In experiments on unstrained RbI (Fm-3m), the band gap is 6.2 eV (at an uncertain temperature). We ran GW (G0W0@LDA) on RbI (Fm-3m, cubic) (in the unit cell of RbBr) and found that its calculated minimum vertical band gap is 6.189 eV.
We ran GGA-PBEsol on Sc4InN5 (I4/mmm, tetragonal) (+1.5% biaxial strain parallel to (001)) (remark: doubtful: the gap is so narrow that the bands may be inverted) and found that its electron effective mass is 0.25 m_e.
We ran PET-OMat-S (machine-learned potential) on ScBi2GaO6 (R3) and found that its bulk modulus B is 101 GPa.
We ran SevenNet-l3i5 (machine-learned potential) on Re6IrPd (P-6m2, hexagonal) and found that its second-order elastic constant C44 is 74.47 GPa, its isotropic Poisson ratio (VRH) is 0.370, its polycrystalline longitudinal sound velocity is 4.943 km/s, its isotropic aggregate VS is 2.248 km/s and its θD from the mean sound velocity is 306.4 K.
We ran PET-OMat-S+D3(BJ) (machine-learned potential) on Pb2SiGeN4 (P3m1, trigonal) (+1% biaxial strain parallel to (0001)) and found that its ΔE vs. the undeformed cell is 2.869 meV per atom and its average in-plane stress (tensile positive) is 2.863 GPa.
When HgZn3S4 (P3m1, trigonal) (-1% biaxial strain parallel to (10-10)) is calculated with GGA-PBEsol, the cell parameter along the c axis is 12.70 Å, the D_calc is 5.327 g cm⁻³, the average nearest-neighbor distance is 2.333 Å, the minimum first-shell distance around Hg is 2.485 Å, the distance from mercury to the furthest atom in its first coordination sphere is 2.497 Å and the out-of-plane strain ε⊥ for the (10-10) orientation is 0.979 %.
When Al3B5N8 (Pmm2, orthorhombic) (pressure: 8 GPa) is calculated with GGA-PBE, the calculated bandgap is 2.21 eV.
When KLaSn2O6 (Amm2, orthorhombic) is calculated with SevenNet-0+D3(BJ) (machine-learned potential), the mean atomic volume is 13.6 Å³/atom.